Calculated properties

wurtz-stannite Ag2CdSiS4, zinc at the cadmium position, 1/4 substitution by SCAN+rVV10 → calculated largest spacing between adjacent energy levels near the Fermi level 1.491 eV, calculated energy of the lowest unoccupied state relative to the highest occupied state 1.491 eV; vs measured: undoped Ag2CdSiS4 (Pmn21): band gap 2.56 eV (powder, diffuse reflectance)